DFT results

Task: estimate the r2SCAN result for MgSi(BO3)2 (R-3).
Answer: computed VBM–CBM gap 6.69 eV

Task: estimate the r2SCAN+rVV10 result for RhAsSe (R-3).
Answer: computed VBM–CBM gap 0.28 eV

Task: estimate the r2SCAN result for Tm11Sb2Te20 (P2/m) (remark: 4f levels left out).
Answer: computed VBM–CBM gap 0.00 eV

Q: What does HSE06 give for scandium oxyorthosilicate (C2/c)?
A: The computed VBM–CBM gap is 6.51 eV.

Task: estimate the r2SCAN+rVV10 result for rock-salt neodymium antimonide (remark: 4f levels left out).
Answer: computed VBM–CBM gap 0.00 eV

Q: What does r2SCAN give for ordered PdSb1.75P0.25 (R3)?
A: The computed VBM–CBM gap is 0.00 eV.

Q: What does HSE06 give for Ba11Sb4Te5 (Cc)?
A: The computed VBM–CBM gap is 1.43 eV.

Q: What does r2SCAN give for FeAsP (P212121)?
A: The computed VBM–CBM gap is 0.51 eV.

Q: What does HSE06 give for LiBa2Sr4CuZnSc4O10Te4 (C222)?
A: The computed VBM–CBM gap is 2.92 eV.

Q: What does HSE06 give for Cs3Sc2H9 (R-3c)?
A: The computed VBM–CBM gap is 3.86 eV.

In the lab, Na2Ti3O7 (P21/m) shows an optical gap of 3.7 eV (pristine, undoped, UV-vis diffuse reflectance).
Task: estimate the HSE06 result for sodium trititanate (P21/m).
Answer: computed VBM–CBM gap 4.82 eV

Q: What does r2SCAN give for the lithium beryllium antimonide LiBeSb (P63mc)?
A: The computed VBM–CBM gap is 1.27 eV.

Task: estimate the HSE06 result for Bi4Si3Se12 (I-43d).
Answer: computed VBM–CBM gap 1.83 eV

Q: What does r2SCAN give for Ca5Ir2ICl (Aea2)?
A: The computed VBM–CBM gap is 0.00 eV.

Task: estimate the DD-RSH-CAM with spin-orbit coupling result for chalcopyrite MgSiSb2.
Answer: computed VBM–CBM gap 1.31 eV

Task: estimate the r2SCAN result for Ti2C (P-3m1).
Answer: computed VBM–CBM gap 0.00 eV

Task: estimate the r2SCANh result for Ag15CuGa8B8O32 (C2).
Answer: computed VBM–CBM gap 1.03 eV

In experiments on CsCuHfSe3 (Cmcm), the band gap is 1.2 eV (powder, diffuse reflectance).
Q: What does r2SCAN give for CsCuHfSe3 (Cmcm)?
A: The computed VBM–CBM gap is 0.64 eV.

Q: What does HSE06 give for CeSc2In9(BO3)12 (P3)?
A: The computed VBM–CBM gap is 2.70 eV.

Q: What does HSE06 give for LiGe4Se (P-3m1)?
A: The computed VBM–CBM gap is 0.44 eV.

Measurements on CuSe2 (phase not stated) find a band gap of 0 eV (a metal, no gap).
Task: estimate the r2SCAN result for petříčekite (copper diselenide).
Answer: computed VBM–CBM gap 0.00 eV

In experiments on InTe (tetragonal TlSe-type, I4/mcm), the band gap is 0.4 eV (77 K, scanning tunnelling spectroscopy).
Q: What does r2SCAN+rVV10 give for indium monotelluride (R-3m)?
A: The computed VBM–CBM gap is 0.61 eV.

Task: estimate the HSE06 result for the Cd-Sn-Bi compound CdSnBi2 (I-42d).
Answer: computed VBM–CBM gap 0.00 eV

Q: What does r2SCAN give for RbAlGeO4 (P31c)?
A: The computed VBM–CBM gap is 4.53 eV.

Task: estimate the HSE06 result for the magnesium zinc tin oxide MgZnSnO4 (Imma).
Answer: computed VBM–CBM gap 3.94 eV

Experiment gives SiO2 (phase not stated) a band gap of 9.0 eV (indirect).
Task: estimate the DD-r2SCANH result for SiO2 (P212121).
Answer: computed VBM–CBM gap 10.58 eV

Q: What does HSE06 give for Li2MgB4C4 (P2/c)?
A: The computed VBM–CBM gap is 1.90 eV.

Experimentally, BiInS3 (Pnma) has a band gap of 1.3 eV (film, 500 nm, optical absorption).
Q: What does r2SCAN+rVV10 give for BiInS3 (Pnma)?
A: The computed VBM–CBM gap is 1.72 eV.

Task: estimate the GW (G0W0@r2SCAN) result for CdBeTe2 (Pna21) (start: r²SCAN).
Answer: computed VBM–CBM gap 3.12 eV

Task: estimate the r2SCAN+D4 result for VO2(IO3) (Cc).
Answer: computed VBM–CBM gap 2.27 eV

Q: What does r2SCAN give for the aluminum rhodium oxide Al3RhO6 (R3)?
A: The computed VBM–CBM gap is 2.79 eV.

Q: What does DD-RSH-CAM with spin-orbit coupling give for the magnesium palladium tungsten oxide MgPdWO6 (P312)?
A: The computed VBM–CBM gap is 3.91 eV.